Within GW (G₀W₀@PBE), zinc telluride is found to have a calculated Eg^dir of 1.990 eV. Experiment gives it a band gap of 2.26 eV.
Within DFT-r2SCAN, GaScCu2O4 (P-3m1) is found to have a compression modulus of 160 GPa.